Computed values

1. face-centered cubic Pb, at 3 GPa: PET-OMAD-S (machine-learned potential) atomic volume 28 A^3/atom; vs measured: Pb (Fm-3m) at ambient pressure: volume 30.32 Å³/atom (diffraction)
2. PbAu2Se4 (I41/a): DFT-PBEsol (remark: doubtful: it includes the strain energy of another functional's geometry) formation energy -0.2 eV atom⁻¹
3. Al2NiTi (Pmn21, orthorhombic): DFT-PBEsol a-axis lattice constant 4.156 Å, cell parameter along the b axis 5.039 Å, unit-cell edge length c 5.330 Å, crystal density 4.776 g/cm³, nearest-neighbor distance averaged over all atoms 2.589 Å
4. Ta2ScNa2O8 (P4/mmm, tetragonal): MACE-MPA-0 (machine-learned potential) atomic volume 15 A^3/atom
5. GaCuI4 (I-4, tetragonal): DFT-PBE (remark: doubtful) CBM effective mass 0.74 m_0
6. ZrSiN2O (Cc, monoclinic): SevenNet-0+D3(BJ) (machine-learned potential) formation energy -1.8 eV atom⁻¹
7. ordered InP0.5As0.5 (P-4m2, tetragonal), +1% biaxial strain in the (001) plane: PBE+D3(BJ) atomic volume 27 A^3/atom
8. ordered Hf0.5Zr0.5N (P-6m2, hexagonal), +0.8% biaxial strain in the (0001) plane: DFT (LDA) D(E) averaged from about 0.2 eV below to about 0.2 eV above EF 0.263 states/eV per atom, E_strain 2.851 meV atom⁻¹, half-trace of the in-plane stress tensor (compression negative) 5.130 GPa
9. InGe2GaSe5 (P3m1, trigonal): rVV10 atomic volume 24 A^3/atom
10. AlCrB3 (Cm, monoclinic), -2% biaxial strain in the (001) plane: DFT-PBEsol E_strain 12.71 meV atom⁻¹, half-trace of the in-plane stress tensor (compression negative) -11.63 GPa
11. InTlI2 (P4/mmm, tetragonal): DFT-PBEsol C33 39.36 GPa, C44 8.42 GPa, Poisson's ratio (Voigt–Reuss–Hill average) 0.322, speed of sound (longitudinal, polycrystalline) 2.307 km/s, vt (polycrystal) 1.182 km/s, Debye characteristic temperature from elastic data 120.7 K
12. ZrHfCaPbO6 (F-43m, cubic): MACE-MPA-0 (machine-learned potential) (remark: without LO-TO splitting) highest-frequency Γ mode without LO–TO splitting 832 cm^-1
13. Al3As2Sb (I-4m2, tetragonal): MACE-MPA-0 (machine-learned potential) lowest zone-centre optic mode frequency (negative when imaginary) 76.78 cm^-1
14. PdPt3Co4 (Pmmm, orthorhombic), at 4 GPa: DFT (LDA) net magnetic moment μ 1.0 μB per atom
15. Ga2Y (P6/mmm, hexagonal): DFT (LDA) atomic volume 20 A^3/atom; vs measured: volume 21.05 Å³/atom (diffraction)
16. YTiO3 (R-3c): SevenNet-0 (machine-learned potential) atomic volume 12 A^3/atom; vs measured: YTiO3 (Pnma): volume 11.55 Å³/atom (293 K, diffraction)
17. hexagonal La2O3, +1% uniaxial strain along [11-20]: DFT-r2SCAN theoretical E_gap 4.3 eV; vs measured: unstrained La2O3 (P-3m1): band gap 5.9 eV
18. VTa2ZrN4 (Cmmm, orthorhombic), at 3 GPa: DFT-PBE a-axis lattice constant 6.160 Å, cell parameter along the b axis 8.743 Å, unit-cell edge length c 3.120 Å, crystal density 11.07 g/cm³, nearest-neighbor distance averaged over all atoms 2.155 Å, mean distance d_avg of the 6 nearest atoms from the V site 2.126 Å
19. ordered Hf0.25Ti0.75N (R-3m, rhombohedral): PET-MAD-S 1.6 (machine-learned potential) formation energy -2.0 eV atom⁻¹
20. NbGa3 (I4/mmm), at 15 GPa: DFT-r2SCAN lowest zone-centre optic mode frequency (negative when imaginary) 105.2 cm^-1
21. ZnGeN2 (P21/c, monoclinic): PBE0@PBE theoretical E_gap 3.5 eV; vs measured: ZnGeN2 (Pna21): band gap 3.2 eV
22. willemite-II Si3N4: DFT (LDA) theoretical min. direct gap 4.093 eV; vs measured: Si3N4 (γ, spinel, Fd-3m): band gap 5.05 eV (direct)
23. KMoS2 (P-1), +1% uniaxial strain along [100]: DFT-PBEsol atomic volume 19 A^3/atom
24. Sn2CuZnO6 (Cm, monoclinic): MACE-MPA-0+D3(BJ) (machine-learned potential) (remark: doubtful: it relaxed to a cell whose proportions differ from the given one's by over 8%; without LO-TO splitting) highest-frequency Γ mode without LO–TO splitting 615 cm^-1